Calculated properties

compound	symmetry	case	experiment	functional	remark	result
NaCrSe₂	#164	pressurized to 4.5 GPa	NaCrSe2 (R-3m) at ambient pressure: ordered moment = 2.3 μB (for Cr, neutron diffraction)	PBEsol	-	largest spin moment on one atom 2.910 μB; magnetocrystalline anisotropy (positive for an easy axis) 0.005 meV/atom; magnetocrystalline anisotropy per volume (positive for an easy axis) 0.042 MJ/m³; orbital moment of the most magnetic element 0.007 μB
SnCd₄Se₄Te	#160	+0.8% (0001) biaxial strain	-	r2SCAN	-	calculated band gap 0.0 eV
GaNbF₈	#65	-	-	DD-r2SCANH	-	calculated band gap 8.1 eV
anatase (TiO₂)	-	-2% (001) biaxial strain	unstrained TiO2 (anatase, I41/amd): smallest direct gap = 3.98 eV (experiment quoted from earlier work)	PBEsol	-	calculated smallest direct gap 2.573 eV
Y₄GeBiSe₂	#74	Imma ordering, 46% unlike pairs	-	PET-OMAD-S (machine-learned potential)	-	energy relative to the P2/m order 1.055 meV/atom
RuTe₅	#65	-	-	AM05	doubtful	density of states within about 0.2 eV of the Fermi level 0.611 states/eV per atom
EuNi₄Sb₂	#136	-	-	HSE06	-	net magnetic moment 1.4 μB/atom
MgLaIrGe₂	#5	-	-	HSE06	doubtful: it includes the strain energy of another functional's geometry	formation energy -0.7 eV/atom
Fe5PtZnNi3	P4mm	-	-	PBEsol	-	density of states within about 0.2 eV of the Fermi level 0.663 states/eV per atom; spin polarisation near the Fermi level -39.67 %; largest spin moment on one atom 2.655 μB; magnetocrystalline anisotropy (positive for an easy axis) 0.303 meV/atom; magnetocrystalline anisotropy per volume (positive for an easy axis) 4.189 MJ/m³; orbital moment of the most magnetic element 0.060 μB
Zr₄Cd	#12	-	-	r2SCAN	-	density 6.957 g/cm³; mean distance to the nearest neighbour 3.079 Å; lattice constant a 10.97 Å; lattice constant b 3.276 Å; lattice constant c 7.789 Å; β of the conventional cell 125.5 °
C₂₆H₁₈Se₂	#2	pressurized to 2 GPa	-	r2SCAN+D3(BJ)	-	lowest optical phonon at the zone centre (negative if imaginary) 41.15 cm⁻¹
AlB₄N₅	#82	-1.5% axial strain in the [001] direction	-	r2SCAN	-	hole mass (harmonic mean over directions) 0.613 m_e; energy relative to the unstrained cell 2.661 meV/atom; uniaxial stress, positive in tension -8.062 GPa